According to HISS, HfIr3 (Pm-3m) (+0.75% shear strain between [001] and [110]) has a density of states within about 0.2 eV of the Fermi energy of 0.411 states/eV per atom, a mean carrier speed at the Fermi energy of 6.654 10⁵ m/s, a strain energy Es of 0.677 meV atom⁻¹ and a τ of 1.882 GPa.
According to r2SCAN meta-GGA, CuSr2O3 (Immm) (+2.4% biaxial strain in the (001) plane, other dimensions held) has a density of states within about 0.2 eV of the Fermi energy of 0.115 states/eV per atom, a strain energy Es of 11.44 meV atom⁻¹ and a mean biaxial stress (tension positive) of 4.945 GPa.
According to vdW-DF-cx, Zr3Y (P4/mmm) has a density of states within about 0.2 eV of the Fermi energy of 1.595 states/eV per atom and a mean carrier speed at the Fermi energy of 2.739 10⁵ m/s.
According to r2SCAN meta-GGA, Ga2NbTa2 (P4/mbm) (on the lattice of Ta2NbSi2) has a density of states within about 0.2 eV of the Fermi energy of 0.330 states/eV per atom.
When unstrained Mn3Ge (Pm-3m) is measured, the ordered moment is 0.87 μB (powder, for Mn, saturation magnetisation per Mn). According to DFT-LDA, L12 Mn3Ge (+2.4% uniaxial strain along [001]) has a density of states within about 0.2 eV of the Fermi energy of 1.394 states/eV per atom, a mean carrier speed at the Fermi energy of 1.387 10⁵ m/s, a spin polarisation near the Fermi level of -34.65 % and a maximum site-projected spin moment of 2.312 Bohr magnetons.
According to HSE06 hybrid DFT, Ti2BaKO6 (Pmm2) has a density of states within about 0.2 eV of the Fermi energy of 0.279 states/eV per atom.
According to r2SCAN meta-GGA, Cr2V4N3 (C2) (on the lattice of Nb2V4N3) (remark: doubtful) has a density of states within about 0.2 eV of the Fermi energy of 0.767 states/eV per atom, a spin polarisation near the Fermi level of 25.14 % and a maximum site-projected spin moment of 2.243 Bohr magnetons.
According to DFT-LDA, PbGa4 (I4/m) (remark: doubtful) has a density of states within about 0.2 eV of the Fermi energy of 0.410 states/eV per atom.
According to DFT-LDA, RhTiHf2 (P4/mmm) (on the lattice of Hf2ZrRh) has a density of states within about 0.2 eV of the Fermi energy of 1.240 states/eV per atom.
According to DFT-LDA, Pd4Ti (I4/m) (on the lattice of TiCu4) has a density of states within about 0.2 eV of the Fermi energy of 0.879 states/eV per atom.
According to rev-vdW-DF2, InNi3 (P6_3/mmc) (-2.4% uniaxial strain along [1-100], other dimensions held) has a density of states within about 0.2 eV of the Fermi energy of 1.131 states/eV per atom, a spin polarisation near the Fermi level of -37.87 % and a maximum site-projected spin moment of 0.185 Bohr magnetons.
According to DFT-LDA, MnFeNiGa (F-43m) (at 10 GPa) has a density of states within about 0.2 eV of the Fermi energy of 0.747 states/eV per atom, a mean carrier speed at the Fermi energy of 1.468 10⁵ m/s, a spin polarisation near the Fermi level of 69.39 % and a maximum site-projected spin moment of 2.571 Bohr magnetons.
According to WC, CaY4Ba (P4/mmm) has a density of states within about 0.2 eV of the Fermi energy of 1.681 states/eV per atom.
According to r2SCAN meta-GGA, Co2RbP2 (I4/mmm) has a density of states within about 0.2 eV of the Fermi energy of 0.432 states/eV per atom.
At the rev-vdW-DF2+U level, Ba2Pd3 (Immm) shows a density of states within about 0.2 eV of the Fermi energy of 0.336 states/eV per atom.
According to r2SCAN meta-GGA, Ge5Si2C (P3m1) (+1.5% uniaxial strain along [11-20]) has a density of states within about 0.2 eV of the Fermi energy of 0.062 states/eV per atom, a strain energy Es of 1.925 meV atom⁻¹ and an axial stress under uniaxial loading (tensile positive) of 2.101 GPa.
According to DFT (PBEsol), Ni2TaSi2 (I4/mmm) has a density of states within about 0.2 eV of the Fermi energy of 0.489 states/eV per atom, a Hill-averaged shear modulus GH of 83.75 GPa, an aggregate Young's modulus Y (VRH) of 222.7 GPa, an elastic stiffness c11 of 283.9 GPa, an elastic stiffness c12 of 186.2 GPa and an elastic stiffness c13 of 171.9 GPa.
According to HSE06+D3(BJ), Hf2Se3Te (P3m1) (-2.25% uniaxial strain along [1-100]) has a density of states within about 0.2 eV of the Fermi energy of 0.129 states/eV per atom, a strain energy Es of 4.351 meV atom⁻¹ and an axial stress under uniaxial loading (tensile positive) of -2.572 GPa.
At the HSE06 hybrid DFT level, In3GaAs4 (P2/m) shows a density of states within about 0.2 eV of the Fermi energy of 0.272 states/eV per atom.
According to AM05, InZrLa2O (P4/mmm) has a density of states within about 0.2 eV of the Fermi energy of 0.946 states/eV per atom.
At the rev-vdW-DF2 level, ScCuPtSn (F-43m) shows a density of states within about 0.2 eV of the Fermi energy of 0.385 states/eV per atom and a mean carrier speed at the Fermi energy of 5.229 10⁵ m/s.
According to DFT (PBEsol), CdIrCa2C (P4/mmm) has a density of states within about 0.2 eV of the Fermi energy of 0.439 states/eV per atom, a Hill-averaged shear modulus GH of 46.83 GPa, an aggregate Young's modulus Y (VRH) of 118.0 GPa, an elastic stiffness c11 of 141.2 GPa, an elastic stiffness c12 of 9.62 GPa and an elastic stiffness c13 of 32.56 GPa.
At the DFT (PBEsol) level, YNi2In4 (I4/mmm) shows a density of states within about 0.2 eV of the Fermi energy of 0.635 states/eV per atom, a Hill-averaged shear modulus GH of 21.88 GPa, an aggregate Young's modulus Y (VRH) of 60.74 GPa, an elastic stiffness c11 of 123.1 GPa, an elastic stiffness c12 of 97.86 GPa and an elastic stiffness c13 of 54.04 GPa.
At the DFT-LDA level, AlCd3Ca (I4mm) (at 2 GPa) shows a density of states within about 0.2 eV of the Fermi energy of 0.463 states/eV per atom.